Simulation summary

PBEsol run on CdMg3O4 in Pm finished: volume = 12.9 A^3/atom
PBEsol run on Hg2 Pb3 Te5 in #12, under biaxial strain of +1.2% in the (100) plane finished: volume = 30.9 A^3/atom
PBE+D3(BJ) run on Hf1 S1 Se7 Zr3 in #156 finished: volume = 24.0 A^3/atom
WC run on CdHg3S4 in P3m1 finished: volume = 25.5 A^3/atom
LDA run on MnVC2 in P-6m2, -3% uniaxial strain along [0001] finished: volume = 8.0 A^3/atom
PBEsol run on Co1 Pd1 Si4 in #166, under 10 GPa pressure finished: volume = 13.3 A^3/atom
LDA run on Cr3Si in Pm-3n finished: volume = 10.8 A^3/atom; vs measured: volume 11.81 Å³/atom (diffraction)
PBEsol run on F6 K1 Rb1 Rh1 in #216, uniaxial strain ∥ [001]: +1.5% finished: volume = 16.6 A^3/atom
LDA run on MgCNi3 in Pm-3m finished: volume = 10.4 A^3/atom
PET-OMat-S (machine-learned potential) run on Hf2MoMnAl2 in Amm2, +2% biaxial strain in the (010) plane finished: volume = 17.1 A^3/atom
LDA run on Mg1 Se1 Sn1 Te1 in #160 finished: volume = 31.0 A^3/atom
r2SCAN run on Ge1 Sn1 in #119 finished: volume = 23.1 A^3/atom
rev-vdW-DF2 run on Mg1 O2 Zn1 in #166 finished: volume = 9.9 A^3/atom
MACE-MPA-0 (machine-learned potential) run on Ba2 Cu1 O6 Te1 in #139, under biaxial strain of +3% in the (110) plane finished: volume = 15.1 A^3/atom; vs measured: unstrained Ba2 Cu1 O6 Te1 (I4/m): volume 13.50 Å³/atom (diffraction)
r²SCAN+D3(BJ) run on neodymium oxytelluride (Nd2O2Te) in #164 finished: volume = 20.7 A^3/atom; vs measured: Nd2O2Te (I4/mmm): volume 20.75 Å³/atom (diffraction)
PBE run on Al1 Lu1 O6 Sc2 in #146 finished: volume = 11.6 A^3/atom